Calculated properties

Crystal & Symmetry & Case & Theory & Remark & Result & experimental value \\
\hline
orthorhombic intermetallic K2AgBi & Cmcm & - & GGA-PBEsol & - & theoretical maximum gap around the Fermi energy 0.803 eV; theoretical occupied-unoccupied gap 0.803 eV & - \\
hexagonal intermetallic MnAl5 & P6322 & - & r²SCAN & - & DOS within ~0.4 eV of EF 0.387 states/eV per atom & - \\
Mg4La2PtCu & Amm2 & Zn substituting for Cu, 1 in 4 & r²SCAN & - & DOS within ~0.4 eV of EF 0.567 states/eV per atom & - \\
chalcopyrite-type CuPN2 & - & bismuth dopant on a phosphorus site, 1 in 8 & TASK & - & theoretical occupied-unoccupied gap 0.578 eV & - \\
BaNiF4 & Cmc21 & (010) surface, 14.4 Å film & GGA-PBEsol & - & largest atomic spin magnetic moment 1.635 μB & - \\
ordered InSe0.75S0.25 & - & gallium dopant on an indium site (site 1 of 4) in a sheet, 25% Ga & HSEsol+SOC & - & VBM depth below vacuum 6.5 eV & - \\
hexagonal intermetallic ZrAuIn(11-20) surface & P63/mmc & 4.8 Å film & r²SCAN & - & surface energy γ 1.3 J/m2 & - \\
HfTe4 & P4/mcc & - & GGA-PBEsol & - & formation enthalpy -0.5 eV per atom & - \\
tetragonal intermetallic RuFe2Al3 & P4/mmm & neutral iron-on-ruthenium antisite defect, 24-atom cell & PBEsol+SOC & - & DOS within ~0.4 eV of EF 0.909 states/eV per atom; total spin magnetic moment of the cell 11.53 μB; largest atomic spin magnetic moment 1.558 μB; largest single-atom μ_orb (magnitude) 0.046 μB & - \\
IrRh3 & Pm-3m & (111) surface, 10.9 Å film & GGA-PBEsol & - & DOS within ~0.2 eV of EF 1.454 states/eV per atom & - \\
tetragonal CdZnGe2As4 & I-4 & - & PET-OMat-S (machine-learned potential) & - & formation enthalpy -0.1 eV per atom & - \\
intermetallic Y3ScIn4 & - & thin film exposing the (110) face, about 10 Å thick, with Ga for the outermost In & r²SCAN & - & DOS within ~0.2 eV of EF 0.686 states/eV per atom & - \\
antiperovskite Ti3AlC & - & - & r²SCAN & - & DOS within ~0.4 eV of EF 0.637 states/eV per atom & - \\
hexagonal platinum silicide Pt2Si3 & P63/mmc & tungsten dopant on a silicon site (4-fold site), 1 in 18 & GGA-PBEsol & - & substitution energy E_sub 2.7 eV & - \\
hexagonal intermetallic MnFe3 & P63/mmc & - & SevenNet-0 (machine-learned potential) & - & min. optical phonon freq. at Γ (imag. as negative) 110.8 cm-1 & - \\
orthorhombic intermetallic AuAgCu2(110) surface & Pmmm & 6.6 Å film & r²SCAN & - & DOS within ~0.2 eV of EF 0.285 states/eV per atom & - \\
orthorhombic nickel vanadium oxide NiVO4 & Imma & tantalum dopant on a vanadium site, 1 in 6 & r2SCAN+rVV10 & - & total spin magnetic moment of the cell 6 μB; largest atomic spin magnetic moment 0.882 μB & - \\
orthorhombic intermetallic Rb3AuSn4 & Pmmn & mercury dopant on a gold site, 1 in 4 & r2SCAN+rVV10 & - & theoretical occupied-unoccupied gap 0.000 eV & - \\
Cu2SiSe3 & Imm2 & (100) surface, 11.7 Å film & HISS & doubtful: it includes the strain energy of another functional's geometry & surface energy γ 0.3 J/m2 & - \\
palmierite-type Ba3Nb2O8 & R-3m & - & HSE & - & atomic volume 17 Å³/atom & volume = 17.29 Å³/atom (diffraction) \\
monoclinic Cu4Zn2Sn2SeS7 & Cm & middle pair & r²SCAN & doubtful: the reference from which the result counts may be unsound & binding energy Eb of the defect pair (negative for attraction) -0.002 eV & - \\
hafnium titanium telluride HfTi2Te6 & - & neutral titanium-site vacancy in a sheet, 36-atom cell, from the pure elements & PET-OMat-S (machine-learned potential) & - & defect formation enthalpy ΔHf 3.6 eV & - \\
rhombohedral cesium nickel fluoride CsNiF3 & R3m & neutral cesium-site vacancy (site 1 of 2), 30-atom cell & r²SCAN & doubtful: the cell, or its vacuum, may be too small for this result & average nearest-neighbor outward relaxation at the defect site 0.020 angstrom & - \\
In4Ga2As5Sb & P1 & neutral In vacancy (site 1 of 4), 24-atom cell, from the pure elements & vdW-DF3-opt1 & doubtful: it includes the strain energy of another functional's geometry & defect formation enthalpy ΔHf 2.9 eV & - \\